Computed values

| compound | symmetry | case | functional | result | measured |
|---|---|---|---|---|---|
| AgGa3As2Se2 | P-4m2, tetragonal | - | Boltzmann equation in r2SCAN+rVV10 | share of the lattice thermal conductivity that is tunnelling between modes at 300 K by the Boltzmann equation in r2SCAN 5.38 %; ratio of the lattice thermal conductivity in r2SCAN with dispersion forces at 300 K in the best direction to that in the worst 3.53; lattice thermal conductivity in r2SCAN with dispersion forces at 300 K in the worst direction 0.85 W/(m K); mean width of the phonons, as a share of their frequency, in r2SCAN with dispersion forces at 300 K 3.0 %; mean lattice thermal conductivity at 300 K by the Boltzmann equation in r2SCAN 2.29 W/(m K) | - |
| Zr3TiO8 | I-42m | - | r2SCAN+rVV10 | density 5.66 g/cm³; energy above competing phases 18 meV/atom; cohesive energy 7.48 eV/atom | - |
| MgTeO4 | P2/c, monoclinic | - | Boltzmann equation in r2SCAN | share of the lattice thermal conductivity that is tunnelling between modes at 300 K by the Boltzmann equation in r2SCAN 2.00 %; ratio of the best direction's lattice thermal conductivity to the worst's at 300 K by the Boltzmann equation in r2SCAN 1.65; lattice thermal conductivity in its worst direction at 300 K by the Boltzmann equation in r2SCAN 10.31 W/(m K); mean width of the phonons, as a share of their frequency, at 300 K by the Boltzmann equation in r2SCAN 1.00 %; mean lattice thermal conductivity in r2SCAN at 300 K 12.6 W/(m K) | - |
| gallium dichloride | Pnna, orthorhombic | - | HSE06 | volume 30.7 Å³/atom | volume = 27.92 Å³/atom (diffraction) |
| CuMg2AlSe4 | I-4, tetragonal | temperature: 300 | Boltzmann equation in r2SCAN+rVV10 | mean lattice thermal conductivity in r2SCAN with dispersion forces at 300 K 6.4 W/(m K); lattice thermal conductivity in its worst direction at 300 K by the Boltzmann equation in r2SCAN 6.09 W/(m K); ratio of the best direction's lattice thermal conductivity to the worst's at 300 K by the Boltzmann equation in r2SCAN 1.08; mean width of the phonons, as a share of their frequency, at 300 K by the Boltzmann equation in r2SCAN 1.39 %; share of the lattice thermal conductivity that is tunnelling between modes at 300 K by the Boltzmann equation in r2SCAN 1.65 % | - |
| U2RuC2 | I4/mmm, tetragonal | (110) slab | r2SCAN | surface energy 1.66 J/m2 | - |
| BiSb3Se6 | P21/m | - | Boltzmann equation in r2SCAN+rVV10 | share of the lattice thermal conductivity that is tunnelling between modes at 300 K by the Boltzmann equation in r2SCAN 40.77 %; ratio of the best direction's lattice thermal conductivity to the worst's at 300 K by the Boltzmann equation in r2SCAN 4.25; lattice thermal conductivity in its worst direction at 300 K by the Boltzmann equation in r2SCAN 0.23 W/(m K); mean width of the phonons, as a share of their frequency, at 300 K by the Boltzmann equation in r2SCAN 6.71 %; mean lattice thermal conductivity at 300 K by the Boltzmann equation in r2SCAN 0.58 W/(m K) | - |
| TlAg6F12 | R-3 | - | r2SCAN | shear modulus 12 GPa; Young's modulus 35 GPa | - |
| Ge3As2P | C2/m, monoclinic | - | r2SCAN+rVV10 | density 4.83 g/cm³; energy above competing phases 0 meV/atom; cohesive energy 3.69 eV/atom | - |
| VMo3 | Fm-3m | (311) surface | r2SCAN | surface energy 3.40 J/m2 | - |
| HfTiIr | I4mm, tetragonal | (103) slab | r2SCAN | surface energy 2.02 J/m2 | - |
| lead(II) arsenate | P21/c, monoclinic | - | strained cells' levels (r2SCAN, without spin-orbit coupling) | electrons' deformation potential 1.9 eV | - |